DFT results

ordered Mg₀.₇₅Zn₀.₂₅O (space group R3̄m)
functional: r2SCAN+D3(BJ)
calculated lowest direct bandgap: 4.088 eV

Cd₅BeS₃Se₃ (space group P3m1)
functional: MACE-MPA-0 (machine-learned potential)
elastic constant C44: 12.22 GPa
Poisson's ratio from the Hill-averaged bulk and shear moduli: 0.362
isotropic aggregate VP: 3.784 km/s
transverse elastic wave velocity in the polycrystal: 1.761 km/s
Debye temperature from elastic constants: 199.4 K

zinc-blende AlAs (space group F-43m), -1.2% uniaxial strain along [001]
functional: GGA-PBE
cell volume per atom: 23.4 Å³ per atom
lab value: unstrained AlAs (F-43m): volume 22.67 Å³/atom (diffraction)

InSbNAs (space group P3m1)
functional: PET-OMat-S (machine-learned potential)
remark: without LO-TO splitting
highest Γ-point phonon frequency: 415 cm⁻¹

W2MoS3Se3, sheet, +2.4% uniaxial strain in its plane, at right angles to a shortest lattice vector
functional: GGA-PBEsol
strain energy per atom: 6.251 meV/atom
uniaxial membrane stress (negative in compression): 2.922 N/m

ZrCrN₂ (space group P3̄m1)
functional: WC
remark: not the ground state
magnetic moment: 0.59 Bohr magnetons per atom

FePtNi₆ (space group P4/mmm)
functional: GGA-PBE
DOS within ~0.2 eV of EF: 1.264 states/eV per atom
spin polarisation of the electronic states near the Fermi level: -67.07 %
largest on-site spin moment: 2.873 Bohr magnetons

B2 MnNi (space group Pm3̄m)
functional: r²SCAN
DOS within ~0.2 eV of EF: 0.494 states/eV per atom
average electron speed at the Fermi level: 4.806 10⁵ m/s
spin polarisation of the electronic states near the Fermi level: -38.54 %
largest on-site spin moment: 3.827 Bohr magnetons